Calculations on Cu4InMn (P6_3mc) with r²SCAN yield a modulus of rigidity of 47 GPa and a Young modulus of 125 GPa.
Calculations on Mg3O6Te (R-3) with r²SCAN yield a modulus of rigidity of 77 GPa and a Young modulus of 194 GPa.
With r²SCAN, we obtain for CuInSTe (I2_12_12_1) a modulus of rigidity of 23 GPa and a Young modulus of 62 GPa.
With r²SCAN, we obtain for Pd3Zn10 (Cm) a modulus of rigidity of 54 GPa and a Young modulus of 141 GPa.
Calculations on Cs2U3O8(TeO3)2 (P-1) with r²SCAN yield a modulus of rigidity of 16 GPa and a Young modulus of 39 GPa.
With r2SCAN+U, we obtain for B6LaMnO18Sr6 (P-1) a modulus of rigidity of 40 GPa and a Young modulus of 103 GPa.
Calculations on BBeMoTa (Amm2) with r²SCAN yield a modulus of rigidity of 211 GPa and a Young modulus of 499 GPa.
Calculations on AsLu2Te (R-3m) with r²SCAN yield a modulus of rigidity of 50 GPa and a Young modulus of 123 GPa.
With r²SCAN, we obtain for O8PbSi3 (P3_221) a modulus of rigidity of 19 GPa and a Young modulus of 47 GPa.
With r²SCAN, we obtain for AsInO3 (R3m) a modulus of rigidity of 25 GPa and a Young modulus of 69 GPa.
Calculations on Sr3Cu4 (Cmcm) with r²SCAN yield a modulus of rigidity of 18 GPa and a Young modulus of 47 GPa.
With r2SCAN+rVV10, we obtain for GaLa3O6 (Cmc2_1) a modulus of rigidity of 47 GPa and a Young modulus of 127 GPa.
Calculations on Al2HfZn (P4/mmm) with r²SCAN yield a modulus of rigidity of 87 GPa and a Young modulus of 208 GPa.
Calculations on CuRuZr (Cmcm) with r²SCAN yield a modulus of rigidity of 52 GPa and a Young modulus of 142 GPa.
With r²SCAN, we obtain for langasite-type Ga5La3O14Zr a modulus of rigidity of 48 GPa and a Young modulus of 128 GPa.
With r²SCAN, we obtain for Hf3NNi (Cmcm) a modulus of rigidity of 101 GPa and a Young modulus of 257 GPa.
With r2SCAN+rVV10, we obtain for BaP2SrZn (Cmc2_1) a modulus of rigidity of 29 GPa and a Young modulus of 72 GPa.
In experiments on Fe2MgO4 (alloy, Fd-3m), the shear modulus is 80.1 GPa (ultrasonics at 300 MPa). Calculations on inverse spinel Fe2MgO4 (P4_122) with r²SCAN yield a modulus of rigidity of 82 GPa and a Young modulus of 214 GPa.
With r2SCAN+rVV10, we obtain for MoSeTe (Cm) a modulus of rigidity of 26 GPa and a Young modulus of 66 GPa.
Calculations on Ac2Hg2Sn3 (C2/m) with r²SCAN yield a modulus of rigidity of 27 GPa and a Young modulus of 70 GPa.
With r²SCAN, we obtain for HfNSc (P3m1) a modulus of rigidity of 72 GPa and a Young modulus of 185 GPa.
With r2SCAN+rVV10, we obtain for TlSe-type In0.5Ga0.5Te a modulus of rigidity of 17 GPa and a Young modulus of 41 GPa.
With r²SCAN, we obtain for STh (Fm-3m) a modulus of rigidity of 41 GPa and a Young modulus of 110 GPa.
With r2SCAN+rVV10, we obtain for HfTe3 (P2_1/m) a modulus of rigidity of 19 GPa and a Young modulus of 49 GPa.